{"formula": "BaMgBiF", "sg": "P4/nmm", "case": "+1% biaxial strain in the (001) plane", "xc": "GGA-PBEsol", "remark": "without LO-TO splitting", "highest phonon wavenumber at q = 0 (without LO–TO splitting) [1/cm]": 263}
{"formula": "Cu2MgS3SeSi", "sg": "No. 8", "xc": "GGA-PBEsol", "remark": "without LO-TO splitting", "highest phonon wavenumber at q = 0 (without LO–TO splitting) [1/cm]": 489}
{"formula": "AsCuLa", "sg": "No. 187", "xc": "SevenNet-0 (machine-learned potential)", "remark": "without LO-TO splitting", "highest phonon wavenumber at q = 0 (without LO–TO splitting) [1/cm]": 164}
{"formula": "MoPd", "sg": "Pmma", "xc": "GGA-PBEsol", "remark": "without LO-TO splitting", "highest phonon wavenumber at q = 0 (without LO–TO splitting) [1/cm]": 220}
{"formula": "AuPt2Sn", "sg": "No. 123", "xc": "HSE06", "remark": "without LO-TO splitting", "highest phonon wavenumber at q = 0 (without LO–TO splitting) [1/cm]": 158}
{"formula": "NaCl-type tin monoselenide", "case": "uniaxially strained by -4.5% along [111]", "xc": "PET-OMat-S (machine-learned potential)", "remark": "without LO-TO splitting", "highest phonon wavenumber at q = 0 (without LO–TO splitting) [1/cm]": 39}
{"formula": "CuNiY", "sg": "No. 187", "xc": "BEEF-vdW", "remark": "without LO-TO splitting", "highest phonon wavenumber at q = 0 (without LO–TO splitting) [1/cm]": 223}
{"formula": "MgPSb3Si2Zn", "sg": "No. 1", "case": "+1.6% axial strain along [001] at fixed cross-section", "xc": "r²SCAN", "remark": "without LO-TO splitting", "highest phonon wavenumber at q = 0 (without LO–TO splitting) [1/cm]": 412}
{"formula": "CdPbSe2", "sg": "No. 156", "xc": "rVV10", "remark": "without LO-TO splitting", "highest phonon wavenumber at q = 0 (without LO–TO splitting) [1/cm]": 202}
{"formula": "Cd3Mg2S4Se", "sg": "No. 160", "xc": "GGA-PBEsol", "remark": "without LO-TO splitting", "highest phonon wavenumber at q = 0 (without LO–TO splitting) [1/cm]": 366}
{"formula": "Co2InMn", "sg": "No. 225", "xc": "PET-OMat-S (machine-learned potential)", "remark": "without LO-TO splitting", "highest phonon wavenumber at q = 0 (without LO–TO splitting) [1/cm]": 238}
{"formula": "hcp elemental silver", "sg": "No. 194", "case": "(11-20)-plane biaxial strain: -1%", "xc": "r²SCAN", "remark": "without LO-TO splitting", "highest phonon wavenumber at q = 0 (without LO–TO splitting) [1/cm]": 167}
{"formula": "CdNi2Sc3", "sg": "No. 123", "xc": "BLYP", "remark": "without LO-TO splitting", "highest phonon wavenumber at q = 0 (without LO–TO splitting) [1/cm]": 249}
{"formula": "AlCuIrNb", "sg": "No. 216", "xc": "PET-OMAD-S (machine-learned potential)", "remark": "without LO-TO splitting", "highest phonon wavenumber at q = 0 (without LO–TO splitting) [1/cm]": 276}
{"formula": "In2Au3P5", "sg": "R3m", "xc": "GGA-PBEsol", "remark": "without LO-TO splitting", "highest phonon wavenumber at q = 0 (without LO–TO splitting) [1/cm]": 305}
{"formula": "θ-aluminum oxide", "sg": "No. 12", "case": "at a pressure of 6 GPa", "xc": "r²SCAN", "remark": "without LO-TO splitting", "highest phonon wavenumber at q = 0 (without LO–TO splitting) [1/cm]": 873, "experiment": "Al2O3 (corundum, R-3c) at ambient pressure: highest zone-centre phonon 751 cm⁻¹ (ceramic, Raman backscattering)"}